Within r2SCAN, SnSi7 in Cm is found to have a calculated density of 3.016 g/cm3, a mean nearest-neighbour distance of 2.381 Å, an a of 14.66 Å, a lattice constant b of 3.922 Å, a c of 6.808 Å and a conventional unit cell angle β of 117.5 degrees.

Within PET-OMAD-S (machine-learned potential), Cu2GaBSi2 in P-6m2 is found to have a wavenumber of the lowest-lying optical phonon at the Brillouin zone centre (negative if imaginary) of -241.8 cm⁻¹.

Within HSE06, Hf1 Nb2 O6 in C222, #21 is found to have a computed VBM–CBM gap of 0.0 eV.

Within CHGNet 0.3.0 (machine-learned potential), Ge1 Ni4 O8 Si1 in F-43m, #216 (-3% biaxial strain in the (001) plane) is found to have a volume of 10 Å³ per atom.

Within LDA, Al3 Cu1 Ni1 in I4mm, #107 is found to have a density of states N(E) averaged over approximately EF ± 0.2 eV of 0.406 states/eV per atom.

Mg2CdCaSe4 in Cm (+3% biaxial strain in the (001) plane) was studied in PBE+D3, where its me* equals 0.18 m₀.

Within PBE, Fe6 Ga6 Y1 in Immm, #71 is found to have a volume of 14 Å³ per atom.

Within PBE, Cs2 Cu1 I6 Mn1 in P-3m1, #164 is found to have a calculated density of 4.726 g/cm3, a mean nearest-neighbour distance of 3.104 Å, an a of 8.203 Å, a c of 6.909 Å and an average Cu-site bond length (6 nearest neighbors) of 2.860 Å.

B2 La1 Ni3 in P6/mmm, #191 was studied in MACE-MPA-0 (machine-learned potential), where its volume equals 12 Å³ per atom.

Within mBJ, tetragonal PTO is found to have a computed minimum direct band gap of 2.776 eV.

Within PBEsol, Cd1 Cl6 Cs2 Pb1 in P4/mmm, #123 (-0.5% biaxial strain in the (001) plane) is found to have a volume of 32 Å³ per atom.

Within MACE-MPA-0 (machine-learned potential), Al1 In1 O3 in R3m, #160 (-0.75% biaxial strain in the (10-10) plane) is found to have a wavenumber of the lowest-lying optical phonon at the Brillouin zone centre (negative if imaginary) of 177.5 cm⁻¹.

Within MACE-MPA-0 (machine-learned potential), Al1 Ga1 N2 in P3m1, #156 is found to have a formation energy of -1.0 eV atom⁻¹.

Within r2SCAN, O8 V1 W1 Zr2 in Cmmm, #65 is found to have an a of 6.720 Å, a lattice constant b of 6.797 Å, a c of 6.327 Å, a calculated density of 6.265 g/cm3, a mean nearest-neighbour distance of 1.977 Å and a min. V–1NN distance of 2.035 Å.

Mo1 Se8 W3 in Pmm2, #25 (-1% biaxial strain in the (010) plane) was studied in GFN1-xTB (tight binding), where its strain energy per atom equals 2.214 meV atom⁻¹ and its average in-plane normal stress (+ tensile, − compressive) equals -1.927 GPa.

Within PBE+D3(BJ), TaNBr in P3m1 is found to have a computed VBM–CBM gap of 0.0 eV.

Within PBE+D3(BJ), AlB3N2P2 in P3m1 is found to have a volume of 11 Å³ per atom.

Au1 O2 Pb1 in P6_3/mmc, #194 (-1.6% uniaxial strain along [0001]) was studied in PBEsol, where its volume equals 18 Å³ per atom.

Within WC, Ag1 Cu1 In1 Pt1 in Pmmm, #47 is found to have a density of states N(E) averaged over approximately EF ± 0.2 eV of 0.386 states/eV per atom and a ⟨vF⟩ of 7.528 10⁵ m/s.

Within r2SCAN, Fe7 La1 O12 in Im-3, #204 is found to have a maximum local spin moment of 3.980 μ_B.

SiSn in Cm was studied in PET-OMat-S (machine-learned potential) (remark: without LO-TO splitting), where its highest optical phonon frequency at Γ equals 409 cm⁻¹.

Within MACE-MPA-0 (machine-learned potential), LaCN in C2/m (remark: without LO-TO splitting) is found to have a highest optical phonon frequency at Γ of 1553 cm⁻¹.

When YIr2Si2 (ThCr2Si2-type (low-temperature polymorph), I4/mmm) at ambient pressure is measured, a = 4.048 Å (300 K, powder XRD). ThCr2Si2-type YIr2Si2 (at 3 GPa) was studied in LDA, where its a equals 3.995 Å, its c equals 9.785 Å, its calculated density equals 11.26 g/cm3, its mean nearest-neighbour distance equals 2.502 Å and its change in cell volume equals -1.452 %.

Within PET-OMAD-S (machine-learned potential), C1 Hf4 N2 in Cmme, #67 (remark: without LO-TO splitting) is found to have a highest optical phonon frequency at Γ of 631 cm⁻¹.